Simulation summary

- Ca2HoTaO6 in P2_1/c: DFT-r2SCAN per cent change in a-axis length for a unit-cell volume change of 1 per cent 0.36, Δb/b (%) per 1% ΔV/V 0.27, percent change in lattice parameter c per 1% change in volume 0.35
- Pb2WO5 in C2/m: DFT-r2SCAN root-mean-square displacement of Pb along one axis at 298 K 0.120 Å, root-mean-square displacement of W along one axis at 298 K 0.110 Å, root-mean-square displacement of O along one axis at 298 K 0.159 Å
- Zn2CoO4 in P4_122: r2SCAN+U and HSE06 ωLO,max 687 cm^-1
- KHTeOF4 in P21: DFT-r2SCAN (remark: signs depend on the cell's orientation) e14 component of the piezoelectric stress tensor -0.05 C m⁻², e16 component of the piezoelectric stress tensor 0.10 C m⁻², e21 component of the piezoelectric stress tensor 0.07 C m⁻², e22 component of the piezoelectric stress tensor 0.13 C m⁻², e23 component of the piezoelectric stress tensor -0.20 C m⁻², e25 component of the piezoelectric stress tensor -0.06 C m⁻²
- Rh2TeO6 in P42/mnm: DFT-r2SCAN volume per atom 10.9 A^3/atom
- Tl2BeBr4 in P21/m: r2SCAN+rVV10 root-mean-square displacement of Tl along one axis at 0 K 0.050 Å, root-mean-square displacement of Be along one axis at 0 K 0.073 Å, root-mean-square displacement of Br along one axis at 0 K 0.055 Å
- ZrGe2O6 in C2/c, p-type carriers: r2SCAN + SOC Seebeck coefficient α for a doping density of 1e+18/cm³ at room temperature 697 μV K⁻¹, Seebeck coefficient α for a doping density of 1e+19/cm³ at room temperature 498 μV K⁻¹, Seebeck coefficient α for a doping density of 1e+20/cm³ at room temperature 301 μV K⁻¹, Seebeck coefficient α for a doping density of 1e+21/cm³ at room temperature 118 μV K⁻¹
- Na4BaCl6 in Cmcm, temperature: 300 K: r2SCAN+rVV10 grain-interior phonon thermal conductivity parallel to a at 100 nm grain size 1.5 W/(m·K), lattice thermal conductivity κL of an individual 100 nm crystallite along the b axis 0.85 W/(m·K), κL ∥ c (within one 100 nm grain) 0.90 W/(m·K)
- CuAlP2Se6 in R3, at 300 K: r2SCAN+rVV10 κL 2.0 W/(m·K), κL (isotopically pure) 2.0 W/(m·K), lattice contribution to the thermal conductivity with 100 nm grains 1.4 W/(m·K), thermal diffusivity α (lattice only) 1.2 mm²/s, heat capacity at constant volume (Cv) 1.63 MJ/(m³ K), mode-heat-capacity-weighted average anharmonic linewidth as a percentage of frequency 2.5
- CaLa2B10O19 in C2: DFT-r2SCAN volume per atom 10.3 A^3/atom; vs expt.: volume 10.33 Å³/atom (diffraction)
- NiTi2O2(PO4)2 in P2_1/c: r2SCAN+U Ni rms displacement from equilibrium along a, ⟨u_a²⟩^(1/2), at 298 K 0.074 Å, RMS atomic displacement (Ni, b axis, 298 K) 0.067 Å, root mean square atomic displacement (Ni, ∥ c, 298 K) 0.073 Å, Ti rms displacement from equilibrium along a, ⟨u_a²⟩^(1/2), at 298 K 0.062 Å, RMS atomic displacement (Ti, b axis, 298 K) 0.065 Å, root mean square atomic displacement (Ti, ∥ c, 298 K) 0.062 Å
- Ba2PtSe in R-3m, at 600 K: r2SCAN+rVV10 κL 1.4 W/(m·K), κL (isotopically pure) 1.4 W/(m·K), lattice contribution to the thermal conductivity with 100 nm grains 1.2 W/(m·K), thermal diffusivity α (lattice only) 1.1 mm²/s, heat capacity at constant volume (Cv) 1.21 MJ/(m³ K), mode-heat-capacity-weighted average anharmonic linewidth as a percentage of frequency 3.2